Measurements on Ca3WO6 (P21/c) find a band gap of 3.6 eV (powder, diffuse reflectance). Calculations on Ca3WO6 [C2/m, no. 12] with N12-SX yield a calculated electronic band gap of 4.82 eV.
Calculations on TaVIr2O8 [Immm, no. 71] (+1% (001) biaxial strain, out-of-plane dimension fixed) with HISS yield a calculated electronic band gap of 0.00 eV.
With HSE06 hybrid DFT, we obtain for Ag2TlInI4 [P2/m] (on the lattice of Na2TlInI4) a calculated electronic band gap of 2.54 eV.
With AM05, we obtain for AlSiO3 [P-31m, no. 162] a calculated electronic band gap of 5.23 eV.
Calculations on AgTl2GaF6 [P-3m1, no. 164] with ωB97X yield a calculated electronic band gap of 9.75 eV.
Calculations on Zr3NbGa2N2 [P3m1] with HISS yield a calculated electronic band gap of 0.00 eV.
With DFT (PBEsol), we obtain for Pt2CuB [P-3m1, no. 164] a calculated electronic band gap of 0.00 eV.
In the lab, unstrained BeTe (F-43m) shows a band gap of 2.8 eV. Calculations on B3 BeTe (+0.5% strain applied along the [001] axis) with DD-RSH-CAM yield a calculated electronic band gap of 2.87 eV.
Calculations on LaYO3 [R-3] with WC yield a calculated electronic band gap of 3.95 eV.
With HSE06 hybrid DFT, we obtain for NiP [Cmcm, no. 63] a calculated electronic band gap of 0.00 eV.
Experiment gives unstrained Li2O (Fm-3m) a band gap of 8.0 eV. With HISS, we obtain for anticotunnite Li2O (+1% strain applied along the [010] axis) a calculated electronic band gap of 8.50 eV.
With HSE06 hybrid DFT, we obtain for Ag2ZnSnS4 [I-4] a calculated electronic band gap of 1.69 eV.
Calculations on Hf2SiAs3 [P-4m2, no. 115] with N12-SX yield a calculated electronic band gap of 0.00 eV.
Experimentally, SrS2 (C2/c) has a band gap of 2.47 eV (nanostructure, diffuse reflectance). Calculations on SrS2 [C2/c, no. 15] with DFT (PBEsol) yield a calculated electronic band gap of 1.19 eV.
Calculations on Ga2AlPAs2 [P3m1] with evGW0@r2SCAN yield a calculated electronic band gap of 1.82 eV.
Calculations on RaSrO2 [R-3m, no. 166] with DD-r2SCANH yield a calculated electronic band gap of 4.93 eV.
Calculations on CsTlO2 [R-3m, no. 166] (biaxially strained by -0.75% in the (0001) plane) with mTASK yield a calculated electronic band gap of 1.96 eV.
With HSE06 hybrid DFT, we obtain for Sr2CdSb2 [Cmc2_1, no. 36] (-0.5% strain applied along the [001] axis) a calculated electronic band gap of 1.24 eV.
With mBEEF, we obtain for ordered Cd0.75Zn0.25Se [R3m, no. 160] a calculated electronic band gap of 1.25 eV.
In experiments on unstrained ScPdSi (Pnma), the band gap is 0 eV (a metal, no gap). With HSE06 hybrid DFT, we obtain for ScPdSi [P6_3/mmc, no. 194] (with the lattice vectors of LaPdSi) a calculated electronic band gap of 0.00 eV.
With DFT (PBEsol), we obtain for Ti3Cu4Ga2 [P-62m, no. 189] a calculated electronic band gap of 0.00 eV.
Calculations on Zn3Si [P63/mmc] with HSE12s yield a calculated electronic band gap of 0.00 eV.
Calculations on Ba2HoSbO6 [Fm-3m, no. 225] (biaxially strained by -3% in the (001) plane) with HSE06 hybrid DFT (remark: not the ground state) yield a calculated electronic band gap of 5.68 eV.
Measurements on unstrained InCuSe2 (chalcopyrite, I-42d) find a band gap of 1.04 eV (300 K). Calculations on InCuSe2 [R-3m] (on the lattice of YCuSe2) with SCAN (remark: doubtful: the gap is so narrow that the bands may be crossed or inverted) yield a calculated electronic band gap of 0.06 eV.
With DFT (PBEsol), we obtain for HfMoB2 [Amm2] a calculated electronic band gap of 0.00 eV.
With DD-RSH-CAM, we obtain for Al5BN6 [P31m] (+3% uniaxial strain along [0001]) a calculated electronic band gap of 6.57 eV.
With r2SCAN meta-GGA, we obtain for YFe2SiGe [I4mm] (remark: doubtful: it relaxed to a cell whose proportions differ from the given one's by over 8%) a calculated electronic band gap of 0.00 eV.
With HSE06 hybrid DFT, we obtain for TaWO4 [P-42_1m, no. 113] a calculated electronic band gap of 0.00 eV.
Experiment gives HfO2 (monoclinic, P21/c) at ambient pressure a band gap of 5.8 eV. Calculations on monoclinic HfO2 [P21/c] (at 4 GPa) with DFT-LDA yield a calculated electronic band gap of 4.20 eV.
With r2SCAN meta-GGA, we obtain for ZnAl2O4 spinel [Fd-3m, no. 227] a calculated electronic band gap of 4.78 eV.
Calculations on CrFeCoGaC [Pmmm] with HSE06 hybrid DFT yield a calculated electronic band gap of 0.00 eV.
With HSE06 hybrid DFT, we obtain for wurtsalt ZnZrN2 a calculated electronic band gap of 3.21 eV.